Formula	Space group	System	Theory	Remark	Result	expt.
CsHg2GaSe4	-	thin film exposing the (001) face, roughly 9 angstroms thick, using the ordered phase's crystallographic axes, outermost mercury atoms replaced by zinc	r2SCAN	-	valence band maximum below the vacuum level 5.90 eV	-
Cd4SeSTe2	I-4, #82	-	SevenNet-l3i5 (machine-learned potential)	-	volume 31.9 Å³ per atom	-
MgVO2	I41/amd, #141	Mo_V center, 1 out of 8	AM05	doubtful: the moment doesn't fit the electron count, so bands are partly filled on this k-mesh	calculated energy gap between occupied and unoccupied states 0.000 eV	-
MgPd4Sn2 (0001) surface	R-3m, #166	film thickness 21.7 Å	PET-OMAD-S (machine-learned potential)	-	surface energy 0.74 J m-2	-
Ba2BiNbO6	C2/c	-	HSE06	-	calculated largest gap near EF 3.279 eV; calculated energy gap between occupied and unoccupied states 3.279 eV	Ba2BiNbO6 (double perovskite, R-3): band gap 2.8 eV (film, 300 K, UV-vis-NIR absorption)
Hf3Zr2S4Se6	-	atomically thin sheet	r²SCAN+rVV10	-	valence band maximum below the vacuum level 6.16 eV	-
PbCN2	Pnma, #62	atomically thin sheet, 1L	HSE06	-	conduction band minimum below the vacuum level 1.92 eV	-
MgPb2S3	Immm, #71	-	HSE06	-	calculated lowest direct bandgap 1.889 eV	-
ordered Cd0.5Zn0.5S (010) surface	Cm, #8	film thickness 3.9 Å	HSE06	-	calculated lowest direct bandgap 3.414 eV	-
Ce2Cu2O2TeS	Imma	-	PBEsol	-	average distance from S to its 4 nearest neighbors 2.397 angstrom	-
Ba4Se3Te	Pmmm	-	HSE06	-	calculated energy gap 2.60 eV	-
In3TiGa5Sb9	Cc, #9	dopants far apart	r2SCAN	-	total magnetization of the cell 2 μ_B; max. atomic spin moment ms 0.941 μ_B; defect–defect interaction energy (negative if attractive) 0.010 eV	-
Sc2BiTe	C2/m, #12	-	LDA	-	electronic DOS in a window of about ±0.4 eV centered on the Fermi energy 0.608 states/eV per atom	-
RbAgHgSe2	C2/m, #12	Ni_Ag center, 1 out of 6	r2SCAN	doubtful: the moment doesn't fit the electron count, so bands are partly filled on this k-mesh	total magnetization of the cell 1.111 μ_B; max. atomic spin moment ms 1.000 μ_B	-
kesterite Cu2ZnSnSe4	-	Li_Cu center (site 1 of 2), 1 out of 8	r2SCAN	-	a-axis lattice constant 5.718 angstrom; c-axis lattice parameter 11.38 angstrom; average of the 4 shortest interatomic distances from the doping site 2.490 angstrom; per-atom volume change ΔV/V0 0.652 %	-
Ti4Ni2O	Fd-3m, #227	S_O center, 1 out of 4	HSE06	-	electronic DOS in a window of about ±0.4 eV centered on the Fermi energy 0.416 states/eV per atom; spin polarisation in the vicinity of the Fermi level 21.96 %; total magnetization of the cell 14.04 μ_B; max. atomic spin moment ms 0.637 μ_B	-
Ti4Co3IrAs4	P-43m, #215	-	HSE06	-	calculated energy gap 1.37 eV	-
Mo (001) surface	Pm-3n, #223	film thickness 3.1 Å	HSE06	-	calculated energy gap 0.00 eV	bulk Mo (Im-3m): band gap 0 eV (a metal, no gap)
Ba2MgSn6	P-3m1, #164	-	PBEsol	doubtful	electronic DOS in a window of about ±0.2 eV centered on the Fermi energy 0.459 states/eV per atom	-
CdSn7O8	Pmm2	sheet, 1 layer	r²SCAN+rVV10	doubtful	conduction band minimum below the vacuum level 3.87 eV	-
In5Ge	-	(010) film, about 8 Å thick, with Al for the outermost In	r2SCAN	-	calculated energy gap 0.00 eV	-
Fr2PdH6	Fm-3m, #225	neutral v_H center, 36-atom host supercell	HSE06	doubtful: differences from other cells or methods may come from unequal k-meshes, smearings or other settings	max. atomic spin moment ms 0.203 μ_B	-
Pt3BSi8P6	P1, #1	middle dopant–dopant configuration	r²SCAN+rVV10	-	defect–defect interaction energy (negative if attractive) 0.302 eV	-
Hf2ZrNb2S10	P3m1	Bi substituting for Nb (site 1 of 2), 1 in 6	r2SCAN	-	electronic DOS in a window of about ±0.4 eV centered on the Fermi energy 0.332 states/eV per atom	-
CaFeO2Cl	C2/m	neutral Fe vacancy, 30-atom cell	HSEsol	not the ground state	calculated largest gap near EF 0.766 eV; calculated energy gap between occupied and unoccupied states 0.766 eV; total magnetization of the cell 22 μ_B; max. atomic spin moment ms 3.928 μ_B	-
Ta5W5Mo2	C2/m, #12	neutral v_Ta center (next to 2 Mo, 2 Ta and 4 W), 36-atom host supercell	r2SCAN	-	electronic DOS in a window of about ±0.4 eV centered on the Fermi energy 0.614 states/eV per atom	-
U2TlSe6	Immm, #71	-	HSE06	-	electronic DOS in a window of about ±0.2 eV centered on the Fermi energy 0.078 states/eV per atom; spin polarisation in the vicinity of the Fermi level 7.47 %; max. atomic spin moment ms 1.941 μ_B	-
Sc4Ir3Ag (11-20) surface	R-3m, #166	film thickness 4.6 Å	HSE06	doubtful	electronic DOS in a window of about ±0.2 eV centered on the Fermi energy 0.461 states/eV per atom	-
Pt5SSe4Te5	P3m1	Br substituting for Se (site 4 of 4), 1 in 12	SOGGA11	-	electronic DOS in a window of about ±0.4 eV centered on the Fermi energy 0.415 states/eV per atom	-
CdHgZn2Se4	Pm, #6	-	PBEsol+D3(BJ)	-	calculated energy gap 0.46 eV	-
LaNi3Si2	P63/mmc	-	r²SCAN-L	-	electronic DOS in a window of about ±0.4 eV centered on the Fermi energy 0.637 states/eV per atom	-
Sn4Bi2P	R-3m	neutral Sn interstitial, 28-atom cell, from the pure elements	PBEsol	doubtful	ΔEf 0.90 eV	-